Sr5V2Cr3O14 in P1
functional: PBE+U
magnetization M: 0.08 Bohr magnetons per atom

TiAgAl2 in Fm-3m
functional: RPBE
magnetization M: 0.24 Bohr magnetons per atom

potassium bismuth chromium oxide (KBiCrO3) in #44
functional: HSE
magnetization M: 0.58 Bohr magnetons per atom

MnNF in Pmn21, +2% uniaxial strain along [001], other dimensions held
functional: GGA-PBEsol
magnetization M: 0.65 Bohr magnetons per atom

Co7Cu intermetallic in #12, uniaxial [001] strain of +1%, laterally clamped
functional: GGA-PBEsol
magnetization M: 1.42 Bohr magnetons per atom

Fe2CoPd intermetallic in #123, in the Fe2CoNi lattice
functional: GGA-PBEsol
magnetization M: 1.87 Bohr magnetons per atom

NiFe in R-3m, +1% uniaxial strain along [0001]
functional: GGA-PBEsol
magnetization M: 1.57 Bohr magnetons per atom
experiment: unstrained NiFe (alloy, Fm-3m): saturation moment per atom 1.64 μB (magnetic induction)

MnBr2 (manganese(II) bromide) in #12, in the MnCl2 lattice
functional: rVV10
magnetization M: 0.00 Bohr magnetons per atom

Ag2CoVF7 in Imma
functional: PBE+U
magnetization M: 0.09 Bohr magnetons per atom

KLiCoO2 in C2/m
functional: r²SCAN
magnetization M: 0.00 Bohr magnetons per atom

FeCoPt2 in Pmmm
functional: WC
magnetization M: 0.53 Bohr magnetons per atom

rutile-type nickel fluoride, (001) plane strained biaxially by -1.6%
functional: PBE+U
magnetization M: 0.00 Bohr magnetons per atom

CrTiZrN3 in Imm2
functional: GGA-PBE
magnetization M: 0.36 Bohr magnetons per atom

manganese silver copper oxide (Mn9Ag2CuO16) in #21
functional: r²SCAN
magnetization M: 1.21 Bohr magnetons per atom

MnCoNi2 intermetallic in #216, in the PdCoNi2 lattice
functional: GGA-PBE
magnetization M: 1.64 Bohr magnetons per atom

Fe5Ni intermetallic in #65, under 7.5 GPa
functional: LDA (VWN)
magnetization M: 1.98 Bohr magnetons per atom

lanthanum bismuth iron oxide (LaBiFe2O6) in #155
functional: SCAN
magnetization M: 0.88 Bohr magnetons per atom

silver cobalt hafnium fluoride (AgCoHfF7) in #63
functional: PBE+U
magnetization M: 0.30 Bohr magnetons per atom

lead manganese oxide (PbMn3O7) in #11
functional: r²SCAN
magnetization M: 0.82 Bohr magnetons per atom

FeCoNi intermetallic in #25
functional: GGA-PBE
magnetization M: 1.61 Bohr magnetons per atom
experiment: Fe0.3333Co0.3333Ni0.3333 (alloy, Fm-3m): saturation moment per atom 1.7 μB (5 K, SQUID magnetometry)

Au2CoSn in Fm-3m, on the lattice of Au2PdSn
functional: GGA-PBEsol
magnetization M: 0.40 Bohr magnetons per atom

Co2Ag3Cu intermetallic in #10, +2.25% shear deformation between [100] and [010]
functional: GGA-PBEsol
magnetization M: 0.56 Bohr magnetons per atom

Cr2CdBi intermetallic in #69
functional: GGA-PBE
magnetization M: 0.05 Bohr magnetons per atom

MnFe3 intermetallic in #123
functional: GGA-PBE
magnetization M: 1.86 Bohr magnetons per atom